DFT results

compound  space group  system  lab value  functional  volume [Å³ per atom]
ReB3  R-3m  -3% biaxial strain in the (0001) plane  -  PET-MAD-S 1.6 (machine-learned potential)  8.6
niobium diselenide  No. 205  -  NbSe2 (P-6m2): volume 22.24 Å³/atom (diffraction)  GFN1-xTB (tight binding)  19.4
Nb₅Mo₄Co  No. 123  -  -  r²SCAN  16.2
Fe₂Ni₃Cu  No. 123  biaxially strained by -0.75% in the (110) plane  -  GGA-PBEsol  10.7